crystal  symmetry  system  method  computed smallest direct gap [eV]  experiment
B1 NaF  -  (111) biaxial strain, ε = -0.75%  GW (G₀W₀@PBE)  10.69  unstrained NaF (Fm-3m): band gap = 11.5 eV
ScGa₂AlO₆  Cm, no. 8  (100) biaxial strain, ε = +1.5%  LDA  2.574  -